First-principles data

tetragonal CuPdV3 (space group I4mm), (110)-oriented surface, 4.2 Å thick film | GGA-PBEsol | density of states within about 0.2 eV of the Fermi level 1.099 states/eV per atom
Sr3Cr2O8 (space group C2), (100) surface, 4.3 Å film | r²SCAN | net moment 0.15 μB per atom
cubic GaRhV6 (space group Pm-3), Ag-on-Rh substitution, substituted fraction x = 1/4 | GGA-PBEsol | substitution energy 2.47 eV
triclinic Ti2CN (space group P-1), P-on-C substitution (site 1 of 2), substituted fraction x = 1/6 | r²SCAN | density of states within about 0.4 eV of the Fermi level 0.338 states/eV per atom
rhombohedral ZnYAsO (space group R-3m), (11-20)-oriented surface, 5.9 Å thick film | GGA-PBEsol | computed band gap 1.10 eV [experiment: bulk ZnYAsO (P4/nmm): band gap 1.9 eV (optical)]
AgNbZr2, slab model of the (110) surface, thickness ≈ 7 Å, Au substituted for the outermost Ag | HSE12s | computed band gap 0.00 eV
SrCuTaS4 (space group P21/m), Mg substituting for Cu, 1 in 4 | TASK | net spin moment of the cell 1 μB | largest spin moment on one atom 0.665 μB
tetragonal ordered Ir3In0.5Al0.5 (space group P4/mmm), Pd-on-Ir substitution (next to 4 In and 8 Ir), substituted fraction x = 1/24 | GGA-PBEsol | substitution energy -0.63 eV
MnRh2Al (space group Fm-3m) | r2SCAN+rVV10 | density of states within about 0.2 eV of the Fermi level 0.586 states/eV per atom | mean Fermi velocity 3.037 10⁵ m/s | spin polarisation near the Fermi level 63.53 % | largest spin moment on one atom 3.806 μB
tetragonal AgCuB2S4 (space group I-4) | GGA-PBEsol | volume 14.8 Å³ per atom
Ca2SiS4 (space group Fddd), Ag substituting for Ca, 1 in 8 | r²SCAN (remark: doubtful: the result may have an error that comes from the set-up or the analysis) | mean distance from the doped site to its 6 nearest neighbours 2.815 Å
wurtzite MgSe (space group P63mc), Cr substituting for Mg, 1 in 24 | DD-r2SCANH | computed widest gap near the Fermi level 3.213 eV | computed gap between filled and empty levels 3.213 eV | net spin moment of the cell 4 μB | largest spin moment on one atom 3.760 μB [experiment: undoped MgSe (zinc blende, F-43m): band gap 4.05 eV (300 K)]
Rh4Zn3Sb (space group I4/mmm), neutral Zn vacancy (next to 8 Rh, 1 Sb and 5 Zn), 32-atom cell | GGA-PBEsol | density of states within about 0.4 eV of the Fermi level 0.310 states/eV per atom
orthorhombic GaNi2Ca2C (space group Immm), (100)-oriented surface, 6.0 Å thick film | HSE | computed band gap 0.00 eV
tetragonal CuAg (space group P4/nmm), (100)-oriented surface, 8.5 Å thick film | vdW-DF3-opt2 | work function 4.62 eV
monoclinic ordered AlAs0.8Sb0.2 (space group Cm), Si-on-As substitution (site 2 of 4), substituted fraction x = 1/20 | r²SCAN | lattice constant a 13.59 Å | lattice constant b 4.059 Å | lattice constant c 10.02 Å | mean distance from the doped site to its 4 nearest neighbours 2.424 Å | change in volume per atom 0.064 %